SevenNet-l3i5+D3(BJ) (machine-learned potential) run on Si2N2O (disilicon dinitride oxide) (Cmc21), +1% biaxial strain in the (001) plane finished: average volume per atom = 12.1 A^3/atom [expt.: unstrained Si2N2O (Cmc21): volume 11.81 Å³/atom (diffraction)]
MACE-MPA-0+D3(BJ) (machine-learned potential) run on HfSnSSe3 (P3m1) finished: average volume per atom = 24.6 A^3/atom
r2SCAN run on cubic potassium tin iodide, at 6 GPa (remark: doubtful: the k-mesh, or the interpolation on it, may be too coarse) finished: lowest ω_opt(Γ) (< 0 if imaginary) = -29.44 1/cm
PBE run on BiScTe3, 2D slab (remark: doubtful) finished: VBM depth below vacuum = 4.83 eV
PBEsol run on rock-salt SmO, at 6 GPa finished: density of states within about 0.2 eV of the Fermi energy = 3.559 states/eV per atom, Fermi-surface average of vF = 0.622 10⁵ m/s, spin polarisation near the Fermi level = 95.53 %, maximum spin magnetic moment on a single atom = 5.594 Bohr magnetons
PET-OMat-S (machine-learned potential) run on Cu6GaBi (P-6m2) finished: lowest ω_opt(Γ) (< 0 if imaginary) = 58.60 1/cm
r2SCAN+rVV10 run on InHgB2C2 (P-3m1) (remark: doubtful: it includes the strain energy of another functional's geometry) finished: enthalpy of formation = 0.39 eV atom⁻¹
PBEsol run on Nb2AsP (Cm) finished: average volume per atom = 16.3 A^3/atom
Stillinger-Weber (force field) run on Zn2SeTe (P3m1) finished: average volume per atom = 25.6 A^3/atom
rSCAN run on A15 Ta3Au (Pm-3n) finished: density of states within about 0.2 eV of the Fermi energy = 1.349 states/eV per atom
PBE+U run on NaFe2F6 (P42/mnm) finished: lattice parameter a = 4.896 Å, unit-cell edge length c = 9.726 Å
PBEsol run on MoAg (Cmmm), +0.8% biaxial strain in the (001) plane finished: longest Mo bond length in the first coordination shell = 3.429 Å, out-of-plane strain normal to (001) = -0.696 %
SevenNet-0 (machine-learned potential) run on cubic zirconium dioxide, at 4 GPa finished: lowest ω_opt(Γ) (< 0 if imaginary) = 215.0 1/cm
PBEsol run on NbN (Fm-3m) finished: density of states within about 0.2 eV of the Fermi energy = 0.475 states/eV per atom, Fermi-surface average of vF = 8.622 10⁵ m/s
PBEsol run on Rb2GeSe3 (C2/m), -2.4% uniaxial strain along [001], other dimensions held finished: harmonic mean of the directional hole effective masses = 1.379 m0, strain-induced change in total energy = 2.261 meV per atom, uniaxial stress (+ tensile, − compressive) = -0.735 GPa
CHGNet 0.3.0+D3(BJ) (machine-learned potential) run on zinc-blende GaP (F-43m) finished: average volume per atom = 20.1 A^3/atom [expt.: volume 20.24 Å³/atom (diffraction)]